DFT results

When ordered Al<sub>0.5</sub>Ga<sub>0.5</sub>N (space group P3m1, No. 156) (-0.5% strain applied along the [1-100] axis) is calculated with LDA, the average volume per atom is 10.7 Å3/atom.

When Li<sub>2</sub>Pt (space group P6<sub>3</sub>/mmc, No. 194) is calculated with PET-OMat-S (machine-learned potential), the average volume per atom is 13.7 Å3/atom. In experiments on Li2Pt (P6/mmm), the volume is 13.46 Å³/atom (diffraction).

When Hf<sub>5</sub>Co<sub>4</sub>Ni (space group P4/mmm, No. 123) (+3% equibiaxial strain in (001)) is calculated with PET-OMat-S (machine-learned potential), the average volume per atom is 16.2 Å3/atom.

We ran PET-OMat-S (machine-learned potential) on ScGa<sub>2</sub>PO<sub>7</sub> (space group Cm, No. 8) (-0.75% strain applied along the [010] axis) and found that its average volume per atom is 12.1 Å3/atom.

When ZrSi<sub>3</sub>O<sub>8</sub> (space group P-4m2, No. 115) (external pressure of 6 GPa) is calculated with rigid-ion Morse (force field), the average volume per atom is 19.4 Å3/atom.

We ran PBE on TiSiO<sub>4</sub> (space group R-3m, No. 166) and found that its average volume per atom is 20.9 Å3/atom.

When ZrO2 (space group Pca21) (+2% biaxial strain in the (100) plane) is calculated with PBEsol, the average volume per atom is 11.6 Å3/atom. Measurements on unstrained ZrO2 (Pca21) find a volume of 11.28 Å³/atom (diffraction).

When VTaC<sub>2</sub> (space group R-3m, No. 166) is calculated with SevenNet-0 (machine-learned potential), the average volume per atom is 10.2 Å3/atom.

When Ga<sub>7</sub>P<sub>4</sub>Sb<sub>3</sub> (space group Cm, No. 8) (+0.75% equibiaxial strain in (001)) is calculated with PET-MAD-S 1.6 (machine-learned potential), the average volume per atom is 23.8 Å3/atom.

We ran PBEsol on Cd<sub>2</sub>TiSnO<sub>6</sub> (space group R3, No. 146) (+2% equibiaxial strain in (0001)) and found that its average volume per atom is 12.7 Å3/atom.

We ran PBE on SnGeSi2P4 (space group I-4) and found that its average volume per atom is 21.0 Å3/atom.

We ran MACE-MPA-0 (machine-learned potential) on CoAgCu (space group P3m1, No. 156) and found that its average volume per atom is 13.8 Å3/atom.